When RhAsSe (space group #29) (same cell size and shape as RhAsS) is calculated with DD-RSH-CAM+SOC, the computed VBM–CBM gap is 1.38 eV.
When orthorhombic zinc silicon nitride (space group #33) (+0.5% biaxial strain parallel to (001)) is calculated with HSE06, the computed VBM–CBM gap is 4.80 eV.
When BaSrZnAg (space group #216) is calculated with HISS, the computed VBM–CBM gap is 0.00 eV.
When SrFI (space group #129) is calculated with LDA, the computed VBM–CBM gap is 4.11 eV.
When Mg₂InAl₃O₈ (space group #166) is calculated with evGW0@r2SCAN, the computed VBM–CBM gap is 6.20 eV.
When LaYTa₂O₈ (space group #3) is calculated with DD-RSH-CAM+SOC, the computed VBM–CBM gap is 6.91 eV.
We ran LDA on PtPdPb (space group #12) and found that its computed VBM–CBM gap is 0.00 eV.
When rhombohedral BiFeO3 (space group R3c) (+1% biaxial strain in the (10-10) plane) is calculated with r2SCAN+rVV10, the computed VBM–CBM gap is 1.92 eV.
We ran HSE06 on Ba₄PBiO (space group #107) ([100], [001] shear strain component = +2.25%) and found that its computed VBM–CBM gap is 1.12 eV.
When AgCuHgSnTe₄ (space group #82) (under an applied pressure of 6 GPa) is calculated with HSE06, the computed VBM–CBM gap is 0.52 eV.
We ran MS-PBEl on Si2CGe (space group P-4m2) (at 2.5 GPa) and found that its computed VBM–CBM gap is 0.00 eV.
When MnCo₂Ge (space group #225) (under an applied pressure of 10 GPa) is calculated with AM05, the computed VBM–CBM gap is 0.00 eV. Experiment gives MnCo2Ge (L21 Heusler, Fm-3m) at ambient pressure a band gap of 0 eV (metallic, no gap).